Computed values

| crystal | symmetry | case | method | remark | result | experiment |
|---|---|---|---|---|---|---|
| PtPdLiGa | P4mm | - | r2SCAN+SOC | - | volume 13.6 Å³/atom | - |
| Ta4Mo | R-3m | - | DFT-PBEsol | - | volume 17.1 Å³/atom | - |
| SnBr2 (stannous bromide) | P-3m1 | on the lattice of GeBr2 | rev-vdW-DF2 | - | elastic constant C33 52.81 GPa; elastic constant C44 17.38 GPa; Poisson's ratio (Hill average) 0.356 | - |
| W2Co2NiRh | C2 | -1.6% biaxial strain in the (001) plane | SG4 | - | density of states within about 0.2 eV of the Fermi level 1.047 states/eV per atom | - |
| C14H14I2N2OZn | P-1 | - | r2SCAN+D3(BJ) | - | calculated band gap 2.11 eV | - |
| ZrP2O6H2 | P-3m1 | - | PET-OMat-S+D3(BJ) (machine-learned potential) | - | volume 12.6 Å³/atom | volume = 12.89 Å³/atom (diffraction) |
| MnRhPdGa | F-43m | - | DFT-PBEsol | - | density of states within about 0.2 eV of the Fermi level 0.566 states/eV per atom; mean Fermi velocity 4.190 10⁵ m/s; spin polarisation near the Fermi level -28.44 %; largest spin moment on one atom 3.677 μB | - |
| HfFe2Al | Fm-3m | +2% uniaxial strain along [110] | rVV10 | - | volume 13.9 Å³/atom | - |
| Ga2Al4N5As | Cm | - | DFT (LDA) | doubtful: it includes the strain energy of another functional's geometry | energy of formation -1.25 eV/atom | - |
| GaAl3P2Sb2 | Amm2 | -1% uniaxial strain along [001] | PET-MAD-S 1.6 (machine-learned potential) | - | volume 24.5 Å³/atom | - |
| Hf4ZrN4 | I4/m | - | DFT-PBEsol | - | volume 12.8 Å³/atom | - |
| CaGa2Sb | P4/mmm | - | DFT-HSE06 | - | energy of formation -0.38 eV/atom | - |
| CuAuNiSn2 | P3m1 | on the lattice of CuAuAgSn2 | DFT-PBEsol | - | mean distance to the nearest neighbour 2.693 Å; mean distance from the Ni site to its 11 nearest neighbours 2.847 Å | - |
| RbSc5Te4Se4 | Cm | +1.2% biaxial strain in the (001) plane | DFT-r2SCAN | - | longest distance from Rb to its first shell of neighbours 4.311 Å; strain normal to the (001) plane -0.853 % | - |
| Mn2RuAuSb2 | P-4m2 | +1% uniaxial strain along [110] | DFT-r2SCAN | - | calculated band gap 0.00 eV | - |
| Fe7Ni3 | C2/m | - | DFT-HSE06 | - | density of states within about 0.2 eV of the Fermi level 0.366 states/eV per atom; spin polarisation near the Fermi level -40.56 %; largest spin moment on one atom 3.176 μB | - |
| TiCo6Pt5 | Cmmm | - | PBEsol+DMFT | - | largest lasting moment of a d shell in the paramagnet 1.079 μB; largest instantaneous moment of a d shell 1.718 μB; mass enhancement of the quasiparticles 2.505 | - |
| Au5Zn | P-62m | - | DFT-r2SCAN | - | lattice constant a 4.982 Å; lattice constant c 4.754 Å; density 17.07 g/cm³; mean distance to the nearest neighbour 2.848 Å; shortest distance from Au to its first shell of neighbours 2.820 Å; longest distance from Au to its first shell of neighbours 2.909 Å | - |
| PrAgAl3 | I4mm | +0.75% biaxial strain in the (100) plane | DFT-PBEsol | - | density of states within about 0.2 eV of the Fermi level 1.781 states/eV per atom; spin polarisation near the Fermi level 81.72 %; largest spin moment on one atom 2.102 μB; energy relative to the unstrained cell 0.956 meV/atom; mean in-plane stress, positive in tension 1.035 GPa | - |
| Mg2Hg3S5 | I-4m2 | - | DFT-r2SCAN | - | energy of formation -0.77 eV/atom | - |
| YVNO | P4/mmm | - | TPSS | - | mean electron mass 0.34 m_e | - |
| TiRu7 | Fm-3m | - | GFN1-xTB (tight binding) | - | volume 14.2 Å³/atom | - |
| Ni2Al3 | I4/mmm | -2.4% uniaxial strain along [100] | MEAM (force field) | - | volume 12.8 Å³/atom | - |
| 1T-zirconium ditelluride | P-3m1 | +1% uniaxial strain along [11-20] | v2-sregTM | - | density of states within about 0.2 eV of the Fermi level 0.264 states/eV per atom; mean Fermi velocity 3.914 10⁵ m/s | - |